Computed values

r²SCAN+rVV10 gives Mn1 N2 O6 (No. 205) a largest atomic moment of 4.27 μB, a magnetisation of 0.00 T and a lead of parallel spins over the best other order of -1 meV per magnetic atom. r²SCAN+rVV10 gives Cu3 Mn3 Te8 (No. 166) a largest atomic moment of 3.80 μB, a magnetisation of 0.34 T, a size of the spin polarisation at Fermi level of 21 % and a lead of parallel spins over the best other order of 32 meV per magnetic atom. r2SCAN meta-GGA predicts that VNi2Pt (P4/mmm) (remark: the magnetic order is undecided) has a largest atomic moment of 1.28 μB, a magnetisation of 0.00 T, a size of the spin polarisation at Fermi level of 0.00 % and a lead of parallel spins over the best other order of -4 meV per magnetic atom. r²SCAN+rVV10 predicts that Sb1 Sc2 Y1 (No. 63) has a largest atomic moment of 0.37 μB, a magnetisation of 0.00 T, a size of the spin polarisation at Fermi level of 0.00 % and a lead of parallel spins over the best other order of -13 meV per magnetic atom. r2SCAN meta-GGA predicts that Co2 Ga1 La2 (No. 71) has a largest atomic moment of 1.55 μB, a magnetisation of 0.27 T, a size of the spin polarisation at Fermi level of 14 % and a lead of parallel spins over the best other order of 13 meV per magnetic atom. r2SCAN meta-GGA gives Ge1 Hf1 Ti2 (No. 86) a largest atomic moment of 0.73 μB, a magnetisation of 0.00 T, a size of the spin polarisation at Fermi level of 0.00 % and a lead of parallel spins over the best other order of -40 meV per magnetic atom. r2SCAN meta-GGA gives Lu12Ta3MoO28 (P1) (remark: the magnetic order is undecided) a largest atomic moment of 0.46 μB, a magnetisation of 0.02 T and a lead of parallel spins over the best other order of 0.0 meV per magnetic atom. r²SCAN+U predicts that Li2Mn2(PO4)3 (P-1) has a largest atomic moment of 3.32 μB, a magnetisation of 0.00 T and a lead of parallel spins over the best other order of -3 meV per magnetic atom. r²SCAN+U gives Cr1 Mn2 O6 Sb1 (No. 146) a largest atomic moment of 4.17 μB, a magnetisation of 0.00 T and a lead of parallel spins over the best other order of -31 meV per magnetic atom. In experiments on Cr1 Mn2 O6 Sb1 (P21/c), the ordered moment is 4.8 μB (for Mn, 2 K, neutron powder diffraction). r²SCAN0 predicts that Fe1 O48 W7 Y16 (No. 1) (remark: the magnetic order is undecided) has a largest atomic moment of 2.62 μB and a magnetisation of 0.05 T. r2SCAN meta-GGA gives Co2 In1 Lu6 (No. 71) a largest atomic moment of 0.86 μB, a magnetisation of 0.03 T, a size of the spin polarisation at Fermi level of 2 % and a lead of parallel spins over the best other order of 5 meV per magnetic atom. r²SCAN+rVV10 predicts that Ba1 Cl5 Gd1 (No. 15) (remark: the magnetic order is undecided) has a largest atomic moment of 6.96 μB, a magnetisation of 0.46 T and a lead of parallel spins over the best other order of 0.0 meV per magnetic atom.